First-principles data

Within CHGNet 0.3.0 (machine-learned potential), Co4MgPb (space group P-6m2) (at 10 GPa) is found to have an atomic volume of 13.3 Å³/atom. Within PBEsol, Ti₃NbO₈ (space group C2/m) is found to have an atomic volume of 10.7 Å³/atom. Within PBE, WHfC₂ (space group P4/mmm) (on the lattice of HfNbC2) is found to have a density of electronic states g(E) within roughly 0.2 eV on either side of the Fermi level of 0.381 states/eV per atom, a mean Fermi velocity ⟨v_F⟩ of 7.262 10⁵ m/s, a polycrystalline shear modulus in the Voigt-Reuss-Hill approximation of 174.8 GPa, an E_VRH of 423.4 GPa, a stiffness matrix element C11 of 454.7 GPa and a stiffness matrix element C12 of 178.9 GPa. Within Tersoff (force field), 2H-gallium(III) arsenide (+1.2% uniaxial strain along [11-20]) is found to have an E_strained − E_unstrained of 0.980 meV atom⁻¹ and a uniaxial tensile stress (negative in compression) of 1.155 GPa. ordered In₀.₄Ga₀.₆P (space group R3m) (-2.25% biaxial strain in the (0001) plane) was studied in GFN1-xTB (tight binding), where its E_strained − E_unstrained equals 10.96 meV atom⁻¹ and its mean in-plane stress σ_∥ (positive = tensile) equals -3.401 GPa. ordered In₀.₇₅Ga₀.₂₅As (space group P4̄3m) was studied in PBE (remark: doubtful), where its estimated Vickers hardness (empirical correlation) equals 3.176 GPa, its polycrystalline longitudinal sound velocity equals 3.875 km s⁻¹, its transverse wave speed c_T in a polycrystalline solid equals 1.998 km s⁻¹ and its Θ_D (elastic) equals 219.0 K. Within GFN1-xTB (tight binding), ordered AlP₀.₅As₀.₅ (space group R3m) (-3% biaxial strain in the (0001) plane) is found to have an E_strained − E_unstrained of 19.08 meV atom⁻¹ and a mean in-plane stress σ_∥ (positive = tensile) of -4.977 GPa. scheelite-type NaO4I (space group I41/a) (-1.5% biaxial strain in the (001) plane) was studied in GLLB-SC (remark: doubtful), where its directional harmonic mean hole mass ⟨1/m_h*⟩⁻¹ equals 9.049 m₀. Within r2SCAN, Bi₂CuAgNi₄ (space group Pm) is found to have a density of electronic states g(E) within roughly 0.2 eV on either side of the Fermi level of 0.686 states/eV per atom. Within GW (G0W0 from PBE), titania (TiO₂) (space group Fm3̄m) (on the lattice of ZrO2) is found to have a calculated smallest direct gap of 2.288 eV. In the lab, unstrained TiO2 (anatase, I41/amd) shows a smallest direct gap of 3.5 eV. LiSb₂ (space group Pa3̄) was studied in PET-OMAD-S (machine-learned potential), where its stiffness matrix element C11 equals -13.77 GPa, its stiffness matrix element C12 equals 68.25 GPa and its stiffness matrix element C44 equals -26.21 GPa. NiPtGe₂ (space group P2₁/c) (-1.2% uniaxial strain along [001]) was studied in PBEsol, where its lattice parameter a equals 7.151 Å, its b equals 5.951 Å, its c-axis lattice parameter equals 5.488 Å, its crystallographic density D_x equals 11.35 g cm⁻³, its nearest-neighbor distance averaged over all atoms equals 2.382 Å and its shortest bond length from Ni to its first coordination sphere equals 2.350 Å. Within PBEsol, Ta2O5 (space group Cmmm) is found to have a mean high-frequency relative permittivity of 5.513, a n_∞ (orientational average) of 2.348 and a lowest zone-center optical phonon frequency (negative if imaginary) of -35.32 cm-1. In experiments on Ta2O5 (phase not stated), the electronic permittivity is 4.84 (from refractive index squared) and the refractive index is 2.24 (single crystal, at 514.5 nm). Within PBEsol, ZrTiN2 (space group R-3m) (+2% biaxial strain in the (0001) plane, other dimensions held) is found to have a nearest-neighbor distance averaged over all atoms of 2.204 Å, a shortest bond length from Zr to its first coordination sphere of 2.268 Å and a longest Zr bond length in the first coordination shell of 2.268 Å. alpha-boron was studied in AM05, where its atomic volume equals 7.1 Å³/atom. Experiment gives it a volume of 7.32 Å³/atom (diffraction). Within r2SCAN, Sn₆Mn₆Sc (space group P6/mmm) (no spin) (remark: doubtful: it includes the strain energy of another functional's geometry) is found to have a total energy relative to the ferromagnetically initialized calculation of 979.1 meV per Mn atom. ZrNbSi₂O₈ (space group P4̄m2) was studied in optB88-vdW (remark: doubtful: it includes the strain energy of another functional's geometry), where its formation energy from the elements equals -2.70 eV per atom. Within PBE, a sheet of IrMoS4 is found to have a WF of 4.83 eV. Within LDA, AgNaCl₂ (space group P3m1) is found to have a conduction-band effective mass of 0.35 m₀. Ru₂Zr (space group P6₃/mmc) was studied in PET-OMat-S (machine-learned potential), where its atomic volume equals 16.6 Å³/atom. In the lab, Ru2Zr (P63/mmc) shows a volume of 16.23 Å³/atom (diffraction). Within PBE, Ti2PtPdSi2 (space group Pmn21) (+2% biaxial strain in the (100) plane) is found to have an E_strained − E_unstrained of 9.530 meV atom⁻¹ and a mean in-plane stress σ_∥ (positive = tensile) of 5.023 GPa. Within PBE, AgPt₂IrMo₄ (space group Pmm2) (+1.5% biaxial strain in the (001) plane) is found to have a density of electronic states g(E) within roughly 0.2 eV on either side of the Fermi level of 0.773 states/eV per atom, an E_strained − E_unstrained of 10.62 meV atom⁻¹ and a mean in-plane stress σ_∥ (positive = tensile) of 7.152 GPa. WHfO₅ (space group I4mm) was studied in CHGNet 0.3.0 (machine-learned potential), where its lowest zone-center optical phonon frequency (negative if imaginary) equals -149.4 cm-1. Within PBE+D3, cubic perovskite caesium germanium bromide (at 0.5 GPa) is found to have a conduction-band effective mass of 0.11 m₀.